Calculated properties

[revPBE] Si2CGe (R3m) (remark: doubtful: it includes the strain energy of another functional's geometry): formation enthalpy = 0.42 eV atom⁻¹
[PBE] rocksalt TiN, O_N defect, site fraction 1/16: substitutional energy = -1.67 eV
[MACE-MPA-0 (machine-learned potential)] HAlO2 (Pa-3), (001)-oriented surface, 7.1 Å thick: surface energy = 0.70 J m⁻² [experiment: HAlO2 (boehmite, Cmcm): mean surface energy 0.5 J/m² (surface enthalpy)]
[PET-MAD-S 1.6 (machine-learned potential)] C54 TiSi2 (Fddd): V/N = 13.9 Å³ per atom [experiment: volume 14.14 Å³/atom (diffraction)]
[LDA] As2S3 (C2/m), C substituting for As (6-fold site), 1 in 12 (remark: doubtful: it includes the strain energy of another functional's geometry): substitutional energy = 2.82 eV
[PBE] ordered Mo0.5W0.5PBr, atomically thin sheet (remark: doubtful): E_vac − E_CBM = 3.06 eV
[PBE+D3(BJ)] NbWS2Se2 (Cm), atomically thin sheet, layer number N = 1: ⟨dNN⟩ = 2.464 Å, thickness t measured between outermost atomic centres = 3.283 Å, lattice parameter a = 3.307 Å, b lattice parameter = 5.736 Å
[PBEsol] tetragonal TiH2, (101)-oriented surface, 10.1 Å thick: surface energy = 1.53 J m⁻²
[PET-OMat-S+D3(BJ) (machine-learned potential)] ordered GaTe0.5Se0.5 (P3m1) (remark: without LO-TO splitting): ω_max(Γ) = 286 1/cm
[r2SCAN] Sn3Ge5Si4 (P3m1), Al substituting for Sn (next to 3 Ge and 1 Si), 11.1% Al: lattice parameter a = 4.066 Å, c lattice constant = 20.40 Å, avg. dopant–NN distance (4 neighbors) = 2.450 Å, relative change in volume per atom = -1.467 %
[LDA] CuPt-ordered InGaSb2 (R3m), (11-20) surface, 4.4 Å film: ⟨dNN⟩ = 2.633 Å, distance between the top and bottom atomic planes of the slab = 3.010 Å, smallest interatomic separation = 2.581 Å
[LDA] chalcopyrite CuAlSe2, (110)-oriented surface, 3.9 Å thick (remark: doubtful: it includes the strain energy of another functional's geometry): surface energy = 0.50 J m⁻²
[PBEsol] ordered Sn0.25Ge1.75C (P3m1): lattice parameter a = 3.506 Å, c lattice constant = 17.84 Å
[PBEsol] In4AlP4As (Cm), neutral As interstitial, 30-atom cell (remark: doubtful: the moment doesn't fit the electron count, so bands are partly filled on this k-mesh): net μ_spin per cell = 0.501 Bohr magnetons, maximum spin magnetic moment on a single atom = 0.090 Bohr magnetons
[PBEsol] beta-Co, N_i^{0} defect, 27 atoms per supercell: density of electronic states g(E) within roughly 0.4 eV on either side of the Fermi level = 1.052 states/eV per atom, spin polarisation in the vicinity of the Fermi level = -58.58 %, net μ_spin per cell = 41.13 Bohr magnetons, maximum spin magnetic moment on a single atom = 1.700 Bohr magnetons
[PW91] HfSSe (P3m1), atomically thin sheet, 2L (remark: doubtful): E_vac − E_CBM = 5.12 eV